Task: estimate the r²SCAN+rVV10 result for CN$_{4}$VZr$_{4}$ in I4mm.
Answer: magnetic moment 0.2 μB per atom

Q: What does HSEsol give for the (100) facet of Fe-Pd-Ni compound FePdNi$_{4}$ in C2/m (11.3 Å slab)?
A: The magnetic moment is 1.2 μB per atom.

Q: What does LDA give for Tl$_{2}$InTiCl$_{6}$ (thallium indium titanium chloride) in R$\bar{3}$?
A: The magnetic moment is 0.1 μB per atom.

Task: estimate the HSE06 result for La2PuB6C3 in R-3m (remark: not the ground state).
Answer: magnetic moment 0.4 μB per atom

Experiment gives Fe0.25Co0.25Ni0.25Pt0.25 (alloy, Fm-3m) a saturation moment per atom of 1.456 μB (50 K, isothermal magnetization curve).
Q: What does BEEF-vdW give for the Co-Fe-Pt-Ni compound CoFePtNi in P2/m?
A: The magnetic moment is 1.4 μB per atom.

Q: What does PBEsol give for the (010) facet of dimanganese boride in Fddd (3.5 Å slab) (remark: doubtful)?
A: The magnetic moment is 0.8 μB per atom.

Task: estimate the PBEsol result for the (110) facet of Cr-Rh compound CrRh in P4/mmm (7.4 Å slab) (remark: doubtful).
Answer: magnetic moment 0.4 μB per atom

Task: estimate the r2SCAN result for TiWCo$_{2}$Si$_{4}$ (titanium tungsten cobalt silicide) in P2/m.
Answer: magnetic moment 0.1 μB per atom

Task: estimate the r²SCAN+rVV10 result for the (100) facet of Rb$_{2}$NiBr$_{5}$ (rubidium nickel bromide) in I4mm (7.4 Å slab).
Answer: magnetic moment 0.1 μB per atom

Task: estimate the HSE06 result for the (110) facet of gadolinium pyrogermanate in C2/m (11.1 Å slab).
Answer: magnetic moment 1.3 μB per atom

Q: What does r2SCAN give for a (110) thin film of Ti-V-Sn compound Ti$_{2}$VSn (~12 Å thick, indexed on the ordered crystal's axes, outermost Sn replaced by Si) (remark: doubtful: the cells may be in different spin or electronic states, so their differences needn't come from the stated change)?
A: The magnetic moment is 0.4 μB per atom.

Task: estimate the PBEsol result for Fe2CoPdNi2 in C2/m.
Answer: magnetic moment 1.4 μB per atom